DFT results

With r2SCAN meta-GGA, we obtain for ReCoCu2AuGe [No. 156] a heat of formation of 0.27 eV per atom.
With r²SCAN+rVV10, we obtain for Ti2SnO6 [No. 113] a heat of formation of -2.89 eV per atom.
With r²SCAN+U, we obtain for CoTa2O6 [P42/mnm] a heat of formation of -2.81 eV per atom.
Calculations on BaTi2O4 [No. 11] with r²SCAN+U yield a heat of formation of -3.17 eV per atom.
With r2SCAN meta-GGA, we obtain for CaMnTiN3 [No. 12] a heat of formation of -1.28 eV per atom.
Calculations on LaCoHf2N4 [No. 164] with r2SCAN meta-GGA yield a heat of formation of -1.34 eV per atom.
Calculations on SnSe [No. 166] with r²SCAN+rVV10 yield a heat of formation of -0.42 eV per atom. When SnSe (Pnma) is measured, the formation enthalpy is -91 kJ/mol (298 K, thermochemical tables).
Calculations on Ga3SbAs2 [No. 9] with r²SCAN+rVV10 yield a heat of formation of -0.34 eV per atom.
With r²SCAN+rVV10, we obtain for Ni2InSb3 [No. 6] a heat of formation of -0.18 eV per atom.
With r2SCAN meta-GGA, we obtain for Zn2SiO4 [No. 70] a heat of formation of -2.17 eV per atom. As measured, Zn2SiO4 (R-3) has a formation enthalpy of -391.3 kcal/mol, or -2.424 eV/atom (298 K).
Calculations on MgSn5N4 [Pmm2] with r²SCAN+rVV10 yield a heat of formation of -0.14 eV per atom.
With DFT (PBEsol), we obtain for Ta12CrAl5C6 [No. 189] a heat of formation of -0.51 eV per atom.
Calculations on Li2Bi4Se7 [No. 166] with r²SCAN+rVV10 yield a heat of formation of -0.62 eV per atom.
With r²SCAN+rVV10, we obtain for MgSc2TaS6 [No. 44] a heat of formation of -1.75 eV per atom.
Calculations on SrNbO2 [No. 123] with r2SCAN meta-GGA yield a heat of formation of -2.49 eV per atom.
Calculations on FeCoAl4 [No. 123] with DFT (PBEsol) yield a heat of formation of -0.40 eV per atom.
Calculations on SrMn3S4 [No. 13] with r2SCAN meta-GGA yield a heat of formation of -1.36 eV per atom.
Calculations on AlMo3N5 [No. 25] with r2SCAN meta-GGA yield a heat of formation of -0.72 eV per atom.
With HSE06+D3, we obtain for Sn2MoO4 [P42/m] a heat of formation of -1.52 eV per atom.
Calculations on Y2C3Sb [No. 12] (NM calculation) with r²SCAN+rVV10 yield a heat of formation of -0.44 eV per atom.
Calculations on LaCuZrN2 [No. 11] with r2SCAN meta-GGA yield a heat of formation of -1.35 eV per atom.
With r²SCAN+U+rVV10, we obtain for TiVI6 [No. 84] a heat of formation of -0.73 eV per atom.
Calculations on Hf2TiN4 [No. 14] with r2SCAN meta-GGA yield a heat of formation of -1.78 eV per atom.
Calculations on ZnGa2O2 [Pbca] with r2SCAN meta-GGA yield a heat of formation of -1.23 eV per atom.